Simulation summary

Compound  Symmetry  System  Functional  Remark  Result  experiment
monoclinic Al5In2As5Sb2  #8  Vac_Sb⁰ defect (site 2 of 2), calculated in a cell of 42 atoms  r²SCAN+D4  -  largest atomic spin magnetic moment 0.090 Bohr magnetons  -
monoclinic NdO2  #12  -  DFT-PBEsol  -  largest atomic spin magnetic moment 2.872 Bohr magnetons  -
cubic MoNiSrBaO6  #216  -  DFT-HSE06  -  largest atomic spin magnetic moment 1.725 Bohr magnetons  -
monoclinic KGeH3  #11  Sb_Ge defect, sublattice concentration 1/6  DFT-r2SCAN  -  largest atomic spin magnetic moment 0.198 Bohr magnetons  -
CdVO3  Pnma  (100) surface, 7.1 Å film  BEEF-vdW  -  largest atomic spin magnetic moment 0.943 Bohr magnetons  -
orthorhombic AlMnF5  #63  Ge_Al defect, sublattice concentration 1/6  RS-DDH  -  largest atomic spin magnetic moment 4.682 Bohr magnetons  -
rhombohedral CrCl3  -  freestanding sheet, 1L  rev-vdW-DF2  -  largest atomic spin magnetic moment 2.843 Bohr magnetons; E_MCA (positive: easy axis, negative: easy plane) 0.006 meV atom⁻¹; magnetocrystalline anisotropy energy per unit film area (positive for an easy axis) 0.024 mJ/m²; orbital magnetic moment of the most magnetic element -0.021 Bohr magnetons  -
trigonal CrSeBr  #156  freestanding sheet, 3 monolayers  DFT (LDA)  -  largest atomic spin magnetic moment 2.857 Bohr magnetons; E_MCA (positive: easy axis, negative: easy plane) -0.001 meV atom⁻¹; magnetocrystalline anisotropy energy per unit film area (positive for an easy axis) -0.018 mJ/m²; orbital magnetic moment of the most magnetic element 0.009 Bohr magnetons  -
CrSCl  Pmmn  sheet, 1 layer  r²SCAN+rVV10  -  largest atomic spin magnetic moment 2.886 Bohr magnetons  -
cubic perovskite MnTlCl3  #221  -  DFT (LDA)  -  largest atomic spin magnetic moment 4.400 Bohr magnetons  MnTlCl3 (phase not stated): ordered moment = 4.7 μB (for Mn, 4.2 K, neutron diffraction)
tetragonal AlFeLa2O6  #87  -  OFR2  not the ground state  largest atomic spin magnetic moment 3.976 Bohr magnetons  -
BiFeO3  R-3c  -  SCAN  -  largest atomic spin magnetic moment 4.165 Bohr magnetons  BiFeO3 (rhombohedrally distorted perovskite, R3c): ordered moment = 4.11 μB (single crystal, for Fe)